We ran r2SCAN meta-GGA on monoclinic Ir₃Zn₇ (No. 12) and found that its unit-cell parameter a is 13.63 angstrom, its b-axis lattice constant is 3.867 angstrom, its c-axis lattice parameter is 5.278 angstrom, its crystallographic density D_x is 12.60 g/cc, its average nearest-neighbor distance ⟨d_NN⟩ is 2.596 angstrom and its β (conventional cell) is 101.5 °.
When rhombohedral Be₃CdZn₃S₇ (No. 160) is calculated with r2SCAN meta-GGA, the unit-cell parameter a is 3.689 angstrom and the c-axis lattice parameter is 64.43 angstrom.
We ran GGA-PBEsol on Y incorporated on the La sublattice in tetragonal BaLa₂ZnS₅ (No. 140) (1 in every 8 substituted) and found that its unit-cell parameter a is 7.844 angstrom, its c-axis lattice parameter is 13.50 angstrom, its mean distance between the dopant and its 8 nearest neighbours is 2.899 angstrom and its change in average atomic volume is -0.982 %.
We ran HSE06 hybrid DFT on PbSnSTe (P21/m) and found that its unit-cell parameter a is 7.560 angstrom, its b-axis lattice constant is 4.364 angstrom, its c-axis lattice parameter is 7.659 angstrom, its crystallographic density D_x is 6.789 g/cc, its average nearest-neighbor distance ⟨d_NN⟩ is 2.904 angstrom and its β (conventional cell) is 109.9 °.
We ran r2SCAN meta-GGA on Y incorporated on the La sublattice in orthorhombic LaInOSe₂ (No. 39) (1 in every 8 substituted) and found that its unit-cell parameter a is 13.43 angstrom, its b-axis lattice constant is 5.804 angstrom, its c-axis lattice parameter is 5.886 angstrom, its mean distance between the dopant and its 4 nearest neighbours is 2.261 angstrom and its change in average atomic volume is -1.082 %.
When orthorhombic Zr₂CoPt (No. 26) is calculated with r2SCAN meta-GGA, the unit-cell parameter a is 4.241 angstrom, the b-axis lattice constant is 5.369 angstrom, the c-axis lattice parameter is 6.223 angstrom, the crystallographic density D_x is 10.23 g/cc, the average nearest-neighbor distance ⟨d_NN⟩ is 2.634 angstrom and the average distance d_avg from Co to the 11 nearest atoms is 2.845 angstrom.
We ran r2SCAN meta-GGA on Ir3Pt (P4/mmm) and found that its unit-cell parameter a is 2.730 angstrom and its c-axis lattice parameter is 7.769 angstrom.
When hexagonal Nb₃VS₆ (No. 182) is calculated with GGA-PBEsol, the unit-cell parameter a is 5.720 angstrom and the c-axis lattice parameter is 12.00 angstrom.
When Cr substituting for Mo in TaMoN (P4/nmm) (1 in 8) is calculated with GGA-PBEsol, the unit-cell parameter a is 3.056 angstrom, the c-axis lattice parameter is 7.697 angstrom, the average distance from the dopant site to its nearest neighbor is 2.067 angstrom and the change in average atomic volume is -1.267 %.
We ran r2SCAN meta-GGA on monoclinic In₂Al₃P₂As₃ (No. 8) and found that its unit-cell parameter a is 13.45 angstrom, its b-axis lattice constant is 4.078 angstrom and its c-axis lattice parameter is 9.989 angstrom.
When Y incorporated on the Sc sublattice in orthorhombic ScGaAlN₃ (No. 36) (1 in every 4 substituted) is calculated with r2SCAN meta-GGA, the unit-cell parameter a is 3.280 angstrom, the b-axis lattice constant is 17.53 angstrom, the c-axis lattice parameter is 5.051 angstrom, the mean distance between the dopant and its 4 nearest neighbours is 2.220 angstrom and the change in average atomic volume is 1.896 %.
When Sb incorporated on the Sn sublattice in orthorhombic SnGeN₂ (No. 46) (1 in every 8 substituted) is calculated with GGA-PBEsol, the unit-cell parameter a is 5.619 angstrom, the b-axis lattice constant is 7.681 angstrom, the c-axis lattice parameter is 5.086 angstrom, the mean distance between the dopant and its 3 nearest neighbours is 2.213 angstrom and the change in average atomic volume is -0.479 %.
When BaSrZn2 (P4/mmm) is calculated with r2SCAN meta-GGA, the unit-cell parameter a is 3.964 angstrom and the c-axis lattice parameter is 8.009 angstrom.
When Ga4P3As (R3m) is calculated with r2SCAN meta-GGA, the unit-cell parameter a is 3.892 angstrom and the c-axis lattice parameter is 76.29 angstrom.
When Ru5Ni3 (P-6m2) is calculated with r2SCAN meta-GGA, the unit-cell parameter a is 2.659 angstrom, the c-axis lattice parameter is 16.39 angstrom, the crystallographic density D_x is 11.27 g/cc, the average nearest-neighbor distance ⟨d_NN⟩ is 2.551 angstrom and the shortest interatomic distance is 2.525 angstrom.
When Mn substituting for Pd (10-fold site) in Pd5S2 (P-1) (1 in 20) is calculated with r2SCAN meta-GGA, the unit-cell parameter a is 5.500 angstrom, the b-axis lattice constant is 5.839 angstrom, the c-axis lattice parameter is 7.346 angstrom, the mean distance between the dopant and its 2 nearest neighbours is 2.432 angstrom and the change in average atomic volume is 0.119 %.
Experimentally, Li (R-3m) has a = 3.101, c = 22.765 Å (20 K, diffraction). Experimentally, Li (Im-3m) has a density of 0.534 g/cm³ (specific gravity). We ran r2SCAN meta-GGA on 9R metallic lithium and found that its unit-cell parameter a is 3.075 angstrom, its c-axis lattice parameter is 22.37 angstrom, its crystallographic density D_x is 0.566 g/cc, its average nearest-neighbor distance ⟨d_NN⟩ is 3.053 angstrom and its shortest interatomic distance is 3.053 angstrom.
We ran r2SCAN meta-GGA on rhombohedral Hf₃ZrN₃ (No. 160) and found that its unit-cell parameter a is 3.205 angstrom, its c-axis lattice parameter is 31.64 angstrom, its crystallographic density D_x is 11.84 g/cc, its average nearest-neighbor distance ⟨d_NN⟩ is 2.258 angstrom and its shortest interatomic distance is 2.220 angstrom.
When Pt substituting for Nb in delta′-NbN (P63/mmc) (1 in 18) is calculated with r2SCAN meta-GGA, the unit-cell parameter a is 2.981 angstrom, the c-axis lattice parameter is 5.579 angstrom, the mean distance between the dopant and its 6 nearest neighbours is 2.380 angstrom and the change in average atomic volume is 0.734 %.
We ran r2SCAN meta-GGA on CsCuAs (P-1) and found that its unit-cell parameter a is 4.168 angstrom, its b-axis lattice constant is 6.751 angstrom, its c-axis lattice parameter is 7.343 angstrom, its crystallographic density D_x is 4.780 g/cc, its average nearest-neighbor distance ⟨d_NN⟩ is 2.727 angstrom and its average distance d_avg from Cu to the 5 nearest atoms is 2.413 angstrom.
We ran r2SCAN meta-GGA on Mn incorporated on the Cu sublattice in hexagonal BaMgCu₂ (No. 194) (1 in every 16 substituted) and found that its unit-cell parameter a is 4.559 angstrom, its c-axis lattice parameter is 11.22 angstrom, its mean distance between the dopant and its 6 nearest neighbours is 2.726 angstrom and its change in average atomic volume is 1.441 %.
When Sn substituting for Mg (site 2 of 3) in BaCa2Mg9 (C2/m) (1 in 27) is calculated with r2SCAN meta-GGA, the unit-cell parameter a is 10.87 angstrom, the b-axis lattice constant is 6.280 angstrom, the c-axis lattice parameter is 10.70 angstrom, the mean distance between the dopant and its 6 nearest neighbours is 3.106 angstrom and the change in average atomic volume is -0.467 %.
When hexagonal Na₃Ba₃SbBi₂ (No. 189) is calculated with GGA-PBEsol, the unit-cell parameter a is 8.525 angstrom, the c-axis lattice parameter is 5.074 angstrom, the crystallographic density D_x is 5.307 g/cc, the average nearest-neighbor distance ⟨d_NN⟩ is 3.359 angstrom and the average distance d_avg from Na to the 12 nearest atoms is 3.659 angstrom.
We ran r2SCAN meta-GGA on rhombohedral Ti₃Pd₄ (No. 148) and found that its unit-cell parameter a is 11.82 angstrom and its c-axis lattice parameter is 5.392 angstrom.
When trigonal Y₂Pd₆Sb₃ (No. 157) is calculated with r2SCAN meta-GGA, the unit-cell parameter a is 7.667 angstrom and the c-axis lattice parameter is 4.444 angstrom.
In experiments on K2AuBi (Cmcm), a = 10.632 Å (single crystal, single-crystal X-ray diffraction, on the paper's own axes). When orthorhombic K₂AuBi (No. 63) is calculated with HSE06 hybrid DFT, the unit-cell parameter a is 10.73 angstrom, the b-axis lattice constant is 8.029 angstrom and the c-axis lattice parameter is 6.731 angstrom.
We ran r2SCAN meta-GGA on monoclinic Fe₂Co₂Al₇ (No. 12) and found that its unit-cell parameter a is 6.104 angstrom, its b-axis lattice constant is 7.573 angstrom, its c-axis lattice parameter is 6.449 angstrom, its crystallographic density D_x is 4.772 g/cc, its average nearest-neighbor distance ⟨d_NN⟩ is 2.413 angstrom and its β (conventional cell) is 102.4 °.
When Ge incorporated on the Ni sublattice in tetragonal Fe₂IrCo₂NiGa₂ (No. 115) (1 in every 4 substituted) is calculated with GGA-PBEsol, the unit-cell parameter a is 4.074 angstrom, the c-axis lattice parameter is 5.822 angstrom, the mean distance between the dopant and its 12 nearest neighbours is 2.653 angstrom and the change in average atomic volume is 1.734 %.
When tetragonal Mg₂AgGeTe₄ (No. 121) is calculated with r2SCAN meta-GGA, the unit-cell parameter a is 6.516 angstrom and the c-axis lattice parameter is 12.56 angstrom.
When Ni incorporated on the Pt sublattice (site 1 of 4) in tetragonal V₂Pt₉Ag (No. 123) (1 in every 18 substituted) is calculated with r2SCAN meta-GGA, the unit-cell parameter a is 3.900 angstrom, the c-axis lattice parameter is 11.74 angstrom, the mean distance between the dopant and its 12 nearest neighbours is 2.795 angstrom and the change in average atomic volume is -0.940 %.
We ran r2SCAN meta-GGA on monoclinic SrPd₂Zn (No. 12) and found that its unit-cell parameter a is 9.840 angstrom, its b-axis lattice constant is 5.681 angstrom and its c-axis lattice parameter is 8.881 angstrom.
When As incorporated on the P sublattice (3-fold site) in trigonal RhNiP (No. 157) (1 in every 9 substituted) is calculated with r2SCAN meta-GGA, the unit-cell parameter a is 5.962 angstrom, the c-axis lattice parameter is 3.500 angstrom, the mean distance between the dopant and its 3 nearest neighbours is 2.290 angstrom and the change in average atomic volume is 1.203 %.